First-principles data

| Formula | Symmetry | Case | measured | Method | Remark | Result |
|---|---|---|---|---|---|---|
| ZnInNO | Pmc21, no. 26 | cadmium atom occupying an indium lattice site, 1-in-8 replacement | - | hybrid DFT (HSE06) | - | theoretical largest eigenvalue gap in the neighborhood of the Fermi level 0.411 eV; theoretical HOMO-LUMO energy gap ΔEHL 0.407 eV; total spin moment ms of the cell 1 Bohr magnetons; maximum local spin moment 0.303 Bohr magnetons |
| BaMg2Sb2 | C2/c, no. 15 | neutral oxygen at an interstitial site, periodic cell with 40 atoms | - | HSEsol | - | theoretical largest eigenvalue gap in the neighborhood of the Fermi level 1.406 eV; theoretical HOMO-LUMO energy gap ΔEHL 1.406 eV |
| chalcopyrite copper indium telluride | - | tantalum atom occupying an indium lattice site, 1-in-8 replacement | undoped CuInTe2 (I-42d): band gap = 0.95 eV | hybrid DFT (HSE06) | - | theoretical largest eigenvalue gap in the neighborhood of the Fermi level 0.736 eV; theoretical HOMO-LUMO energy gap ΔEHL 0.736 eV; total spin moment ms of the cell 2 Bohr magnetons; maximum local spin moment 1.317 Bohr magnetons |
| ordered In0.875Ga0.125Se0.875S0.125 | Pm, no. 6 | neutral oxygen at an interstitial site, periodic cell with 32 atoms | - | r2SCAN+D3(BJ) | - | theoretical largest eigenvalue gap in the neighborhood of the Fermi level 1.053 eV; theoretical HOMO-LUMO energy gap ΔEHL 1.053 eV |
| H4CoO2Br2 | C2/m, no. 12 | neutral interstitial oxygen, periodic cell with 27 atoms | - | DFT (LDA) | - | theoretical largest eigenvalue gap in the neighborhood of the Fermi level 0.501 eV; theoretical HOMO-LUMO energy gap ΔEHL 0.000 eV |
| M-yttrium tantalate | C2/c, no. 15 | carbon atom occupying an oxygen lattice site (3-fold site), x_C = 6.25% | undoped YTaO4 (C2/c): optical gap = 5.0 eV (single crystal, absorption edge from Tauc plots of polarized transmittance) | hybrid DFT (HSE06) | - | theoretical largest eigenvalue gap in the neighborhood of the Fermi level 2.547 eV; theoretical HOMO-LUMO energy gap ΔEHL 2.547 eV; total spin moment ms of the cell 2 Bohr magnetons; maximum local spin moment 1.060 Bohr magnetons |
| hexagonal zinc selenide | - | silicon atom occupying a zinc lattice site, 1-in-18 replacement | undoped ZnSe (wurtzite, P63mc): band gap = 2.8 eV (300 K, direct) | hybrid DFT (HSE06) | - | theoretical largest eigenvalue gap in the neighborhood of the Fermi level 1.169 eV; theoretical HOMO-LUMO energy gap ΔEHL 1.169 eV |
| YCuSnS3 | Ama2, no. 40 | mercury atom occupying a copper lattice site, 1-in-6 replacement | - | hybrid DFT (HSE06) | doubtful | theoretical largest eigenvalue gap in the neighborhood of the Fermi level 0.465 eV |
| InGa7Se5S3 | P1 | - | - | r2SCAN+D3(BJ) | - | theoretical largest eigenvalue gap in the neighborhood of the Fermi level 1.536 eV; theoretical HOMO-LUMO energy gap ΔEHL 1.536 eV |
| YLu2ScO6 | R3, no. 146 | phosphorus atom occupying an oxygen lattice site (site 1 of 2), 1-in-24 replacement | - | DD-RSH-CAM | doubtful | theoretical largest eigenvalue gap in the neighborhood of the Fermi level 2.588 eV |
| germanium monoxide | - | aluminum atom occupying a germanium lattice site in a sheet, x_Al = 25% | - | hybrid DFT (HSE06) | - | theoretical largest eigenvalue gap in the neighborhood of the Fermi level 1.537 eV; theoretical HOMO-LUMO energy gap ΔEHL 1.408 eV; total spin moment ms of the cell 1 Bohr magnetons; maximum local spin moment 0.098 Bohr magnetons |
| wolframite-type scandium niobate | - | tellurium atom occupying a niobium lattice site, 1-in-4 replacement | ScNbO4 (P2/c): optical gap = 4.8 eV (from a fit with excitons, not a Tauc plot, at room temperature, by diffuse reflectance, on a powder) | hybrid DFT (HSE06) | - | theoretical largest eigenvalue gap in the neighborhood of the Fermi level 2.799 eV; theoretical HOMO-LUMO energy gap ΔEHL 0.853 eV; total spin moment ms of the cell 1 Bohr magnetons; maximum local spin moment 0.166 Bohr magnetons |
| Mg3HfTi2N6 | C2/m | neutral Mg vacancy (site 1 of 2), 48-atom cell | - | DFT (PBEsol) | - | theoretical largest eigenvalue gap in the neighborhood of the Fermi level 0.747 eV; theoretical HOMO-LUMO energy gap ΔEHL 0.000 eV |
| ferrous sulfate | Pnma, no. 62 | aluminum atom occupying an iron lattice site, 1-in-8 replacement | - | PBEsol0 | doubtful | theoretical largest eigenvalue gap in the neighborhood of the Fermi level 2.208 eV |
| alpha-cristobalite germanium dioxide | P41212, no. 92 | phosphorus atom occupying a germanium lattice site, 1-in-8 replacement | undoped GeO2 (rutile, P42/mnm): band gap = 4.6 eV | hybrid DFT (HSE06) | - | theoretical largest eigenvalue gap in the neighborhood of the Fermi level 5.111 eV; theoretical HOMO-LUMO energy gap ΔEHL 0.000 eV |
| ordered Ga0.25Al0.75As | R3m, no. 160 | neutral vacancy on the arsenic sublattice (site 8 of 8), periodic cell with 48 atoms | undoped Ga0.25Al0.75As (alloy, F-43m): band gap = 2.0 eV (300 K, indirect, Schottky barrier photoresponse) | r2SCAN+rVV10 | - | theoretical largest eigenvalue gap in the neighborhood of the Fermi level 0.328 eV; theoretical HOMO-LUMO energy gap ΔEHL 0.000 eV |